HSE gives VCrNi8 in P4/m (+1.2% biaxial strain in the (001) plane) a cell volume per atom of 11 Å3/atom. HSE predicts that tetragonal CdHgS₂ in I-42d, no. 122 (+1% biaxial strain in the (100) plane) has a cell volume per atom of 26 Å3/atom. GGA-PBEsol gives NiSi2 in Fm-3m (+2% biaxial strain in the (001) plane) a cell volume per atom of 13 Å3/atom. Experiment gives unstrained NiSi2 (Fm-3m) a volume of 13.17 Å³/atom (diffraction). rev-vdW-DF2 gives rhombohedral LiCdAs in R-3m, no. 166 a cell volume per atom of 22 Å3/atom. TPSS predicts that cubic MnSnF₆ in Fm-3m, no. 225 (remark: not the ground state) has a cell volume per atom of 17 Å3/atom. As measured, MnSnF6 (R-3) has a volume of 14.93 Å³/atom (diffraction). HSE predicts that triclinic MgZn₂In₂Se₆ in P1, no. 1 (-1% biaxial strain in the (100) plane) has a cell volume per atom of 26 Å3/atom. rVV10 predicts that trigonal Sc₂CH₂ in P-3m1, no. 164 has a cell volume per atom of 11 Å3/atom. PET-OMAD-S (machine-learned potential) gives orthorhombic Sr₂PdPtSn₆ in Amm2, no. 38 a cell volume per atom of 26 Å3/atom.